DFT results

CSe2 [#62], at 4 GPa; r2SCAN+D3(BJ); cell volume per atom: 22.6 A^3/atom
Ni6CoAl [#123]; SevenNet-l3i5 (machine-learned potential); cell volume per atom: 11.0 A^3/atom
Pb2Mg2SSe3 [P4mm], -1.5% biaxial strain in the (110) plane; PET-OMat-S (machine-learned potential); cell volume per atom: 24.6 A^3/atom
Sr2Pd2Al [#43], (001) biaxial strain, ε = -1%; PBEsol; cell volume per atom: 23.7 A^3/atom [experimental value: unstrained Sr2Pd2Al (Fdd2): volume 24.52 Å³/atom (293 K, diffraction)]
Pd6Cu2B [Fm-3m]; MACE-MPA-0 (machine-learned potential); cell volume per atom: 14.1 A^3/atom
ordered Ga0.5Al0.5As [#156]; SevenNet-0 (machine-learned potential); cell volume per atom: 23.7 A^3/atom
Co3Ni [#166], (0001) biaxial strain, ε = -3%; MEAM (force field); cell volume per atom: 10.6 A^3/atom
Rb2AgP [#63]; revPBE0; cell volume per atom: 33.1 A^3/atom
AgAlTe2 [#122]; CHGNet 0.3.0 (machine-learned potential); cell volume per atom: 31.2 A^3/atom [experimental value: volume 29.31 Å³/atom (diffraction)]
In2S2Se [R-3m]; r2SCAN+D4; cell volume per atom: 23.5 A^3/atom
KNaSrCaI6 [#146], uniaxial [11-20] strain of -1%; PBEsol; cell volume per atom: 42.3 A^3/atom
CH4N2S [#14]; rVV10; cell volume per atom: 11.6 A^3/atom [experimental value: volume 11.88 Å³/atom (diffraction)]